[r2SCAN meta-GGA] LaTiTa5Mo3 (space group P4/nmm): volume per atom = 19 Å³/atom
[r2SCAN+rVV10] AuSb₂Te₄ (space group #160): volume per atom = 30 Å³/atom
[r2SCAN+rVV10] Sc₆F₁₁ (scandium fluoride) (space group #166): volume per atom = 30 Å³/atom
[r2SCAN meta-GGA] K4Li6O5 (space group I4/mmm): volume per atom = 12 Å³/atom
[r2SCAN meta-GGA] BaCa₂Ti₂H₁₄ (barium calcium titanium hydride) (space group #139): volume per atom = 10 Å³/atom
[r2SCAN+rVV10] Ca₂O(OH)₂ (space group #166): volume per atom = 11 Å³/atom
[r2SCAN+rVV10] CsLaBe4N4 (space group P4/mcc): volume per atom = 13 Å³/atom
[r2SCAN+rVV10] ordered Ba₀.₅Sr₀.₅Pt (space group #59): volume per atom = 27 Å³/atom
[r2SCAN+rVV10] CsErZnSe₃ (cesium erbium zinc selenide) (space group #63): volume per atom = 29 Å³/atom [experiment: volume = 29.45 Å³/atom (153 K, diffraction)]
[r2SCAN meta-GGA] SrCdZnF₆ (strontium cadmium zinc fluoride) (space group #63): volume per atom = 14 Å³/atom
[r2SCAN+rVV10] BaPbTi₂O₆ (barium lead titanium oxide) (space group #38): volume per atom = 13 Å³/atom
[r2SCAN meta-GGA] NaSrTbCl₆ (sodium strontium terbium chloride) (space group #143): volume per atom = 23 Å³/atom
[r2SCAN meta-GGA] Tm2Mo2C3 (space group C2/m): volume per atom = 14 Å³/atom
[vdW-DF-cx] Y₂AsI₂ (space group #166): volume per atom = 31 Å³/atom
[r2SCAN meta-GGA] HfVMoGa₄ intermetallic (space group #119): volume per atom = 16 Å³/atom
[r2SCAN+rVV10] NiFe2As2Te4 (space group P21/c), no spin: volume per atom = 19 Å³/atom